Calculations on corundum-type Ti2O3 [R-3c] with GFN1-xTB (tight binding) yield an electronic density of states near the Fermi level (within about 0.4 eV) of 1.629 states/eV per atom.

Calculations on Rb4Au2O [C2/m] with SevenNet-l3i5 (machine-learned potential) yield a G_H of 6.69 GPa, a Young's modulus E in the Hill approximation of 17.00 GPa, a Poisson's ratio from the Hill-averaged bulk and shear moduli of 0.270, a longitudinal wave speed c_L in a polycrystal of 2.058 km s⁻¹, a transverse sound velocity v_t of the polycrystalline aggregate of 1.154 km s⁻¹ and a θ_D from elastic constants of 116.4 K.

With HSE06, we obtain for lutetium substituting for tin in alpha-PbO2-type SnO2 [Pbcn] (25% Lu doping) a calculated max. energy gap near E_F of 2.688 eV, a calculated HOMO-LUMO energy gap ΔE_HL of 0.441 eV, a net magnetic moment of the simulation cell (spin only) of 1 μB and a largest atomic spin magnetic moment of 0.415 μB. Measurements on SnO2 (Pbcn) find a band gap of 3.74 eV (film, optical transmission).

Calculations on the (100) surface of Nb2Mo3 [C2/m] (6.5 Å film) with r²SCAN yield a surface energy σ of 3.0 J m-2.

With PBEsol, we obtain for a (1 0 0)-oriented BaMg2Si2 surface [I4/mmm] (11.5 Å thick layer) an E_vac − E_F of 3.3 eV.

Calculations on zinc substituting for aluminum (next to 6 Al, 4 Co, 3 Ir and 1 Ni) in IrCo2NiAl4 [R-3m] (substituted fraction x = 1/16) with SOGGA yield an electronic density of states near the Fermi level (within about 0.4 eV) of 0.473 states/eV per atom, a spin polarization P close to the Fermi level of 8.36 %, a net magnetic moment of the simulation cell (spin only) of 4.571 μB and a largest atomic spin magnetic moment of 0.465 μB.

With r²SCAN, we obtain for KAg2VO4 [I-42m] an average electron effective mass of 1.18 m0.

With HSE06, we obtain for a (11-20)-oriented LaZrNi2Ge2 surface [P-3m1] (6.3 Å thick layer) an E_vac − E_F of 3.9 eV.

With optB88-vdW, we obtain for La3Ta2N6 [I4/mmm] an electronic density of states near the Fermi level (within about 0.4 eV) of 0.192 states/eV per atom.

With r²SCAN, we obtain for Ti4Ir2Co4NiPtAl4 [I-42m] a D_calc of 9.102 g/cc, a mean NN distance of 2.566 Å, a lattice parameter along the a axis of 5.988 Å, a unit-cell parameter c of 11.94 Å, an average distance from Pt to its 8 nearest neighbors of 2.623 Å and an average distance from Ni to its 8 nearest neighbors of 2.553 Å.

Calculations on HgGeSe [P21/m] with optB88-vdW yield a calculated band gap E_g of 0.0 eV.

Calculations on iron substituting for cobalt in CoPd2Al3 [P4/mmm] (substituted fraction x = 1/4) with HSE06 (remark: doubtful: the cell isn't fully relaxed) yield an electronic density of states near the Fermi level (within about 0.4 eV) of 0.229 states/eV per atom, a spin polarization P close to the Fermi level of -8.05 %, a net magnetic moment of the simulation cell (spin only) of 6.585 μB and a largest atomic spin magnetic moment of 2.011 μB.